Calculated properties

Q: What does DFT (r2SCAN) give for the (101) facet of orthorhombic SrPtCd (Pnma)?
A: The WF is 2.64 eV.

Task: estimate the DFT (r2SCAN) result for scheelite-type BaWO4.
Answer: κ_lat along the a axis at 300 K from the phonon Boltzmann equation in r2SCAN 2.64 W/(m K), lattice contribution to the thermal conductivity along b at 300 K (Boltzmann transport, r2SCAN meta-GGA) 2.64 W/(m K), lattice thermal conductivity κL in the c direction at 300 K from the phonon BTE with the r2SCAN functional 2.23 W/(m K), phonon MFP at 50% of cumulative κL at 300 K from the Boltzmann transport equation with r2SCAN 20.4 nm, κL (avg., isotopically pure, 300 K, r2SCAN-BTE) 2.51 W/(m K) and four-phonon contribution to the total scattering rate of heat-carrying phonons at 300 K (BTE, r2SCAN) 9.4 %
Measurements on it find a thermal conductivity of 2.32 W/(m K) (in the basal plane, at 323 K, by the laser flash method, on a single crystal) and a thermal conductivity of 2.26 W/(m K) (along c, at 323 K, by the laser flash method, on a single crystal).

Task: estimate the DFT (r2SCAN) result for trigonal InSn2Te3 (P-3m1).
Answer: K0 44 GPa

Task: estimate the DFT (r2SCAN) result for the (103) facet of orthorhombic TaMo3 (Immm).
Answer: surface formation energy 3.33 J m-2

Q: What does DFT (r2SCAN) give for monoclinic P2Te2O9 (Cc)?
A: The formation energy is -1.75 eV/atom.
When P2Te2O9 (Cc) is measured, the formation enthalpy is -2264.4 kJ/mol (298 K).

Task: estimate the DFT (r2SCAN) result for monoclinic K3ThF7 (Cm).
Answer: CQ(²²⁹Th) 624.5 MHz

Task: estimate the DFT (r2SCAN) result for zinc-blende GaN (F-43m).
Answer: κ_lat along the a axis at 300 K from the phonon Boltzmann equation in r2SCAN 224.07 W/(m K), lattice contribution to the thermal conductivity along b at 300 K (Boltzmann transport, r2SCAN meta-GGA) 224.07 W/(m K), lattice thermal conductivity κL in the c direction at 300 K from the phonon BTE with the r2SCAN functional 224.07 W/(m K), phonon MFP at 50% of cumulative κL at 300 K from the Boltzmann transport equation with r2SCAN 290.0 nm, κL (avg., isotopically pure, 300 K, r2SCAN-BTE) 322.87 W/(m K) and four-phonon contribution to the total scattering rate of heat-carrying phonons at 300 K (BTE, r2SCAN) 6.0 %
In the lab, GaN (P63mc) shows a thermal conductivity of 2 W/(cm K) (single crystal, 1e+18 carriers per cm³, in the basal plane, 298 K, n-type, laser flash) and a thermal conductivity of 200 W/(m K) (along c).

Task: estimate the DFT (r2SCAN) result for rhombohedral ZrNb3C4 (R-3m).
Answer: formation energy -0.74 eV/atom

Q: What does DFT (r2SCAN) give for rhombohedral Pr3Rh7Pd2 (R-3m)?
A: The K0 is 161 GPa.

Q: What does Slack's formula on r2SCAN+rVV10's elastic constants give for rock-salt CaO (Fm-3m)?
A: The κL (Slack, 300 K) is 80.3 W/(m K).
Measurements on CaO (Fm-3m) find a thermal conductivity of 14 W/(m K) (ceramic, pore-free).

Task: estimate the DFT (r2SCAN) result for tetragonal Sr3Cu2O4Cl2 (I4/mmm).
Answer: minimum optical phonon frequency at q = 0 68 1/cm

Task: estimate the the Bethe-Salpeter equation (on r2SCAN's bands, from G0W0's gap) result for karrooite (MgTi2O5).
Answer: calculated energy of the lowest optically active exciton (with Eg from G0W0) 4.47 eV